DFT results

DFT-HSE06 run on orthorhombic SnS (Pnma), As replacing Sn (As_Sn), 1/16 substitution finished: calculated largest gap near EF = 0.689 eV, calculated energy gap between occupied and unoccupied states = 0.000 eV [expt.: undoped SnS (alpha-SnS, orthorhombic Pnma): band gap = 1.05 eV]
DFT-HSE06 run on 4H-SiC, Ti replacing Si (Ti_Si) (site 1 of 2), doped with 25% titanium finished: calculated largest gap near EF = 1.813 eV, calculated energy gap between occupied and unoccupied states = 1.813 eV [expt.: undoped SiC (4H, P63mc): band gap = 3.3 eV]
DFT-HSE06 run on 1T-SnSe₂ finished: calculated largest gap near EF = 1.296 eV, calculated energy gap between occupied and unoccupied states = 1.296 eV [expt.: optical gap = 1.21 eV (300 K, piezoreflectance)]
B3LYP run on MgCu₂P₂O₈ (P1), Ge replacing P (Ge_P) (site 2 of 2), 1/8 substitution (remark: doubtful) finished: calculated largest gap near EF = 1.945 eV, calculated energy gap between occupied and unoccupied states = 1.945 eV
DD-PBE0 run on SnO (Pca21) finished: calculated largest gap near EF = 2.431 eV, calculated energy gap between occupied and unoccupied states = 2.431 eV [expt.: SnO (P4/nmm): band gap = 0.7 eV (indirect, optical absorption)]
PBE0 run on ZnAs2 (P21/c) finished: calculated largest gap near EF = 1.618 eV, calculated energy gap between occupied and unoccupied states = 1.618 eV [expt.: band gap = 0.9 eV (298 K)]
DFT (LDA) run on MgO2 (Pa-3) finished: calculated largest gap near EF = 3.735 eV, calculated energy gap between occupied and unoccupied states = 3.735 eV [expt.: MgO2 (Pa-3): optical gap = 4.41 eV (nanostructure, UV-Vis absorption)]
DD-r2SCANH run on Ga₃Al₂P₄Sb (Imm2), neutral Ga-on-Al antisite defect (Ga_Al) (next to 2 P and 2 Sb), simulation box of 50 atoms finished: calculated largest gap near EF = 1.625 eV, calculated energy gap between occupied and unoccupied states = 1.625 eV
TM run on Mo₃S₅Se (P3m1), neutral S-on-Se antisite defect (S_Se), simulation box of 36 atoms finished: calculated largest gap near EF = 0.709 eV, calculated energy gap between occupied and unoccupied states = 0.709 eV
DFT-HSE06 run on Li₈TeSe₃O₁₆ (P2) finished: calculated largest gap near EF = 4.278 eV, calculated energy gap between occupied and unoccupied states = 4.278 eV
TPSSh run on Bi₂Sb₄S₂Te₇ (P3m1) finished: calculated largest gap near EF = 0.501 eV, calculated energy gap between occupied and unoccupied states = 0.501 eV
DFT-HSE06 run on SC16 GaAs, Pb replacing Ga (Pb_Ga), 1/16 substitution finished: calculated largest gap near EF = 0.271 eV, calculated energy gap between occupied and unoccupied states = 0.000 eV [expt.: undoped GaAs (phase not stated): band gap = 1.42 eV (crystalline material)]
rMS-RPBEl run on Ga₃B₂As₅ (Imm2) finished: calculated largest gap near EF = 0.789 eV, calculated energy gap between occupied and unoccupied states = 0.789 eV
DFT-HSE06 run on orthorhombic AgAlO₂, Pb replacing Ag (Pb_Ag), 1/8 substitution finished: calculated largest gap near EF = 2.798 eV, calculated energy gap between occupied and unoccupied states = 0.000 eV [expt.: undoped AgAlO2 (Pna21): band gap = 2.83 eV]
DD-r2SCANH run on AgNCO (P2₁/m), Se replacing Ag (Se_Ag), 1/8 substitution finished: calculated largest gap near EF = 2.368 eV, calculated energy gap between occupied and unoccupied states = 2.271 eV, net μ_spin per cell = 1 Bohr magnetons, maximum site-projected spin moment = 0.415 Bohr magnetons
DFT-HSE06 run on BaSrW₂O₈ (I4̄m2) finished: calculated largest gap near EF = 6.201 eV, calculated energy gap between occupied and unoccupied states = 6.201 eV